crystal; space group; case; lab value; method; remark; calculated minimum direct band gap [eV]
orthorhombic hafnium germanate; Pmmn; -; -; B3LYP; -; 2.966
t-hafnium oxide; -; ε_biax = +3% in the (001) plane, all other strains zero; unstrained HfO2 (monoclinic, P21/c): smallest direct gap 5.61 eV (powder, 300 K, diffuse reflectance); optB88-vdW; -; 4.439
MgSiO3; Imm2; started as Imm2; MgSiO3 (enstatite, Pbca): band gap 8.8 eV (300 K, normal-incidence specular reflectance); HSE06@PBE; -; 6.548
tetragonal ordered BaHf₀.₅Zr₀.₅O₃; P4/mmm; -1% [110] uniaxial strain; -; HSE06@PBE; -; 5.320
trigonal YYbAl₂O₆; P-3m1; [1-100]–[0001] shear strain: +2.4%; -; PBE0; 4f levels left out; 6.484
monoclinic RbCuH₂O₂; C2; constrained to the KCuH₂O₂ lattice; -; HSE06 hybrid DFT; -; 4.619
monoclinic Ba₂TeO₅; C2/c; -; -; HSE06@PBE; -; 4.142
triclinic SiPCl; P1; -1.6% [001] uniaxial strain; -; PBEsol+D3; -; 0.867
ScGe2SbTe5; P3m1; at 4 GPa; -; rev-vdW-DF2; doubtful: the gap is so narrow that the bands may be crossed or inverted; 0.191
tetragonal ordered In₀.₅Al₀.₅N; P4/mmm; -; In0.5Al0.5N (alloy, wurtzite, P63mc): optical gap 2.56 eV (film, sputtered on sapphire, degenerate n-type 10^20-10^21 cm-3, Burstein-Moss shifted); SCAN; -; 2.970
willemite-II Si3N4; I-43d; +1% uniaxial strain along [001]; unstrained Si3N4 (cubic spinel, Fd-3m): band gap 4.8 eV (powder, soft X-ray absorption and emission spectroscopy); PBE0@PBE; -; 6.359
orthorhombic ordered W₀.₂₅Mo₀.₇₅Te₂; Imm2; -; -; r2SCAN meta-GGA; -; 0.974